Computed values

crystal, space group, system, expt., functional, remark, result
Eu2 Mg1 O9 Ti3, Fmm2, -, -, PBE+U, -, unit-cell parameter a 7.707 Å; b-axis length 23.29 Å; lattice constant c 7.755 Å
Cd1 P2 Zn2, P-42m, under an applied pressure of 10 GPa, -, PBEsol, -, unit-cell parameter a 5.545 Å; lattice constant c 5.693 Å; density 5.789 g/cm^3; average distance from each atom to its closest neighbor 2.391 Å; smallest first-neighbour distance of cadmium 2.524 Å; maximum first-shell Cd–neighbour separation r_max 2.846 Å
HfGe2Si3N8, C2, -1% biaxial strain in the (001) plane, -, r2SCAN, -, computed smallest direct gap 2.461 eV
C14 TiMn2, -, "biaxially strained by +2.4% in the (0001) plane, cell otherwise fixed", -, PBE, -, magnetic moment 0.4 μB/atom
Ag1 Hf1, P4/nmm, -, -, r2SCAN, without LO-TO splitting, top zone-centre optical mode 165 cm^-1
Co1 Cu1 Ta1, Imma, -, -, EAM (force field), -, lowest q = 0 optical phonon frequency ν_opt (minus sign if imaginary) 62.17 cm^-1
manganese thiophosphate (MnPS3), C2/m, -, band gap = 3.0 eV, LDA, -, computed band-gap energy 0.8 eV
rock-salt strontium sulphide, -, -, -, r2SCAN, -, electron effective mass 0.42 m_0
α-elemental bismuth, -, "biaxially strained by +1.5% in the (0001) plane, cell otherwise fixed", -, PET-MAD-S 1.6 (machine-learned potential), -, lowest q = 0 optical phonon frequency ν_opt (minus sign if imaginary) 82.46 cm^-1
ordered GaP0.4As0.6, Imm2, -, -, LDA, doubtful: it includes the strain energy of another functional's geometry, formation energy per atom -0.3 eV atom⁻¹
O8 Sn7 Zn1, Pmm2, "biaxially strained by -1.5% in the (001) plane, cell otherwise fixed", -, r²SCAN+D3(BJ), -, average distance from each atom to its closest neighbor 2.143 Å; smallest first-neighbour distance of oxygen 1.989 Å; maximum first-shell O–neighbour separation r_max 2.232 Å
MoSiC2, P63mc, -, -, PBE, -, V/N 12 Å³/atom